First-principles data

PtNi3SiGe3 (Pm) (-1.2% biaxial strain in the (001) plane) was studied in DFT (PBEsol), where its volume equals 13 Å³ per atom.

Within SevenNet-0 (machine-learned potential), cubic perovskite SrNbO3 (Pm-3m) is found to have a volume of 14 Å³ per atom. In experiments on SrNbO3 (Pnma), the volume is 13.07 Å³/atom (diffraction).

PbZrO3 (Pnma) was studied in SevenNet-0 (machine-learned potential), where its volume equals 15 Å³ per atom. Experimentally, PbZrO3 (Pbam) has a volume of 14.25 Å³/atom (300 K, diffraction).

SrAl2SnO6 (P4/mmm) was studied in MACE-MPA-0 (machine-learned potential), where its volume equals 11 Å³ per atom.

Eu2STe (P4/mmm) was studied in CHGNet 0.3.0 (machine-learned potential), where its volume equals 31 Å³ per atom.

Within DFT (PBE), WC-type NbN (P-6m2) (at 12 GPa) is found to have a volume of 11 Å³ per atom. Measurements on NbN (P-6m2) at ambient pressure find a volume of 10.44 Å³/atom (diffraction).

Within DFT (r2SCAN), Cu2ZnGeTe4 (I-4) (-1.6% biaxial strain in the (001) plane) is found to have a volume of 27 Å³ per atom.

Within MACE-MPA-0 (machine-learned potential), Si7Ge3Sn4 (R3m) (at 4.5 GPa) is found to have a volume of 23 Å³ per atom.

Within DFT (PBE), Al4NAs2Sb (R3m) is found to have a volume of 22 Å³ per atom.

Within PET-MAD-S 1.6 (machine-learned potential), LiGaSiO4 (I212121) (at 3 GPa) is found to have a volume of 10 Å³ per atom. Experiment gives LiGaSiO4 (R3) at ambient pressure a volume of 11.64 Å³/atom (diffraction).

Within DFT (LDA), FePtNi2 (Pmmm) is found to have a volume of 12 Å³ per atom.

Within DFT (PBE), antiperovskite Yb3SnO (Pm-3m) is found to have a volume of 21 Å³ per atom. Measurements on it find a volume of 22.63 Å³/atom (diffraction).